Calculated properties

Compound  Symmetry  System  experiment  Functional  Remark  Theoretical electronic band gap [eV]
AgAu₂BaGa  I4̄m2  -  -  HSE06  -  0.00
As₂BiO₈Sc  Pnc2  -  -  GW (G0W0 from r2SCAN)  -  5.37
Au₂RuTi  P4/mmm  -  -  HSE06  -  0.00
AlB2-type ScZn₂  -  -3% biaxial strain in the (0001) plane  -  rSCAN  -  0.00
CdSe  P3121  -  CdSe (phase not stated): band gap 1.74 eV (direct, approximate)  HSE06  doubtful  0.81
BrPZn₂  I4̄2d  -1.5% uniaxial strain along [001]  -  HSE06  -  2.85
CsBaN3O6  R3  -  -  r2SCAN0+SOC  -  5.32
As₂B₅P₂Sb  Imm2  -  -  r2SCAN0+SOC  -  1.93
CdP2O6  P-31m  -  -  DSH  -  7.97
LiCaAs  P63/mmc  on the lattice of LiSrAs  -  HSE06  -  1.73
CdHg2Zn2Se5  I-4m2  on the lattice of MgHg2Zn2Se5  -  HSE03  -  0.84
GaO₆Y₃  R3  -  GaO6Y3 (Cmc21): band gap 5.49 eV (powder, UV-visible absorption)  r2SCAN  -  4.89
Cs3K2AuSb2  R-3m  +1.2% biaxial strain in the (0001) plane  -  RS-DDH  -  1.76
Cl₅GaH₂  P1  -  -  evGW0@r2SCAN  -  8.31
wurtzite germanium carbide  P6₃mc  -  -  PBEsol  -  2.27
LaNaTe₂  R3m  -  -  PBE0  -  2.69